Ta2W2VC5 (I4/mmm) by PET-OMAD-S (machine-learned potential) => elastic constant C44 103.1 GPa, Poisson's ratio from the Hill-averaged bulk and shear moduli 0.298, longitudinal sound velocity v_l (polycrystalline) 6.119 km s⁻¹, isotropic aggregate V_S 3.283 km s⁻¹, Debye temperature from elastic constants 501.4 K
Hf₃S₂Te₄ (#156) by BEEF-vdW (remark: doubtful) => density of states within about 0.4 eV of the Fermi energy 0.214 states/eV per atom
TbPtP (112̄0) surface (#187), 10.2 Å slab by DFT (PBEsol) => work function φ 3.98 eV
Al (I4/mmm), (110) surface, 4.0 Å film by PET-OMAD-S (machine-learned potential) (remark: doubtful) => surface formation energy 1.05 J m⁻²; vs measured: Al (phase not stated): mean surface energy = 1.08 J/m² (at melting point)
AgCu₂Al₂In₂ (#38) by DFT (PBEsol) => average volume per atom 17.0 Å3/atom
Sc2TiMnSi2 (P-4m2), (001) surface, 21.1 Å film by DFT (PBEsol) => theoretical energy gap 0.00 eV
Co2Ni2GeSi3 (Fmm2), (110) surface, 6.6 Å film by HSE06 hybrid DFT => net magnetization 0.30 μB/atom
EuIrSn2 (Cmcm), (010) surface, 5.5 Å film by r2SCAN meta-GGA => work function φ 3.16 eV
Ba₃Pd₂Zn₄ (#12), Ni on the Zn site (next to 1 Pd and 2 Zn), 1-in-12 replacement by HSE06 hybrid DFT => density of states within about 0.4 eV of the Fermi energy 0.502 states/eV per atom
ScNb₂Si₂ (#127), neutral Nb on the Sc site, pure-element reservoirs, 30-atom supercell by rMS-RPBEl (remark: doubtful: it includes the strain energy of another functional's geometry) => formation energy 0.04 eV
Nb₄InC₂P (112̄0) surface (#187), 6.4 Å slab by r²SCAN+SOC => work function φ 3.85 eV
Y₂Sc₂CSb₂ (#139), neutral Sb on the Y site, 35 atoms per supercell by DFT (PBEsol) => density of states within about 0.4 eV of the Fermi energy 0.686 states/eV per atom
Ca₄Al₅NiO₁₃ (#1), near configuration by SevenNet-l3i5 (machine-learned potential) => pairwise interaction energy ΔE_int (positive = repulsive) 0.130 eV
B₃P₂As (112̄0) surface (#156), 9.8 Å slab by PET-OMat-S (machine-learned potential) => surface formation energy 1.66 J m⁻²
Ca4PtAu (P4/mmm), (101) surface, 8.1 Å film by HSE06 hybrid DFT => work function φ 2.81 eV
Ta4Co3IrGe4 (R3m) by DFT (PBEsol) => E_f -0.18 eV/atom
thortveitite (Sc₂Si₂O₇) (#12), Ir on the Si site, 1-in-8 replacement by DD-r²SCANH => theoretical largest energy gap near the Fermi level 4.263 eV, theoretical gap between the highest occupied and lowest unoccupied levels 4.263 eV, cell spin magnetic moment 1 Bohr magnetons, maximum site-projected spin moment 0.506 Bohr magnetons
orthorhombic GdAlO₃ (100) surface, 8.0 Å slab by HSE06 hybrid DFT => theoretical energy gap 4.78 eV; vs measured: bulk GdAlO3 (Pnma): optical gap = 7.08 eV (host exciton energy)
Al₈N₂P₄SbAs (#38) by PET-OMAD-S (machine-learned potential) => average volume per atom 18.3 Å3/atom
cubic TiS₂ (#227) by r2SCAN meta-GGA => E_f -1.51 eV/atom; vs measured: TiS2 (hexagonal, P-3m1): formation enthalpy = -407.1 kJ/mol (298 K)
YbIn₃ (111) surface (#221), 13.2 Å slab by HSE06 hybrid DFT => theoretical energy gap 0.00 eV
La₂Ni₃IrGe₄ (#99), neutral vacancy on the Ni sublattice (4-fold site), 30 atoms per supercell by r2SCAN meta-GGA => mean outward NN displacement Δr around the defect 0.052 angstrom, largest atomic shift in the host crystal 0.154 angstrom
rock-salt SnTe (112̄0) surface, 8.9 Å slab by DFT-LDA => CBM depth below vacuum 4.26 eV; vs measured: SnTe (cubic, Fm-3m): electron affinity = 4.5 eV (298 K)
Nb₂Co, (101) slab, film thickness ~10 Å by SG4 => work function φ 4.04 eV